Simulation summary

According to r2SCAN+rVV10, AlF<sub>6</sub>MgNO(010) [Ima2] has a surface energy of 0.95 J m⁻².
At the r²SCAN level, ordered Mg<sub>0.75</sub>Zn<sub>0.25</sub>O [Pm-3m] (temperature: 300) shows a lattice thermal conductivity along the c axis at room temperature (BTE, r2SCAN) of 23.03 W/m·K.
At the r2SCAN, from the Fermi surface level, CS<sub>2</sub>ScY<sub>2</sub> [P6<sub>3</sub>/mmc] shows a mean free-carrier plasma frequency ω<sub>pl</sub> of 2.41 eV.
At the r²SCAN level, CdIn<sub>2</sub>P<sub>4</sub>Sn [I-4] shows a bulk elastic modulus of 67 GPa.
At the r²SCAN level, NbO<sub>2</sub>Ti [R-3m] shows a crystal density of 6.08 g/cc, a ΔE vs. competing phases of 54 meV/atom, an atomization energy per atom of 6.68 eV/atom and a density of states at the Fermi level of 0.43 per eV per atom.
According to HSE06+D3, Cs2PbO3 [Cmcm] has a formation energy per atom of -1.27 eV/atom.
According to r2SCAN, at 300 K with vibrations, Y4MnGa12 [Im-3m] has a r2SCAN volume at room temperature including vibrational effects of 18.84 Å^3/atom.
At the r²SCAN level, IrNa<sub>2</sub>O<sub>6</sub>Ta(102) [P2<sub>1</sub>/c] shows a work function φ of 5.69 eV.
At the HSE level, Be<sub>2</sub>FMg<sub>3</sub>N<sub>3</sub> [P2<sub>1</sub>/m] shows a computed E<sub>g</sub>^dir of 3.19 eV, a crystal density of 3.15 g/cc and a ΔE vs. competing phases of 68 meV/atom.
At the r²SCAN level, Mg<sub>2</sub>Pd(11-21) [P6<sub>2</sub>22] shows a surface energy of 0.93 J m⁻².
According to HSE, γ-GaSe [R3m] has a computed E<sub>g</sub>^dir of 1.84 eV and a computed band gap including spin-orbit coupling of 1.82 eV. When it is measured, the band gap is 2.0 eV and the band gap is 2.01 eV (295 K, photoluminescence peak).
According to Boltzmann equation in PET-MAD, on a structure that the potential relaxed and DFT didn't, Ba<sub>2</sub>O<sub>6</sub>W [P2<sub>1</sub>/c] (temperature: 300) has a mode-averaged relative phonon linewidth ⟨Γ/ω⟩ (MLFF + BTE, 300 K) of 9.80 %.
According to r²SCAN, La2Zn6Ge3 [P-62m] has a crystal density of 6.99 g/cc, an atomization energy per atom of 3.09 eV/atom and a density of states at the Fermi level of 0.098 per eV per atom.
At the r2SCAN+rVV10, from the optical spectrum level, Li<sub>2</sub>PdSn [F-43m] shows an intraband plasma energy ħω_p of 7.39 eV.
According to r²SCAN, Cu<sub>2</sub>O<sub>4</sub>W [P-1] has a bulk elastic modulus of 61 GPa.
According to GGA-PBEsol, As<sub>2</sub>C<sub>2</sub>Th<sub>3</sub>Y [R-3m] has a magnetic moment per atom of 0.00 μB/atom.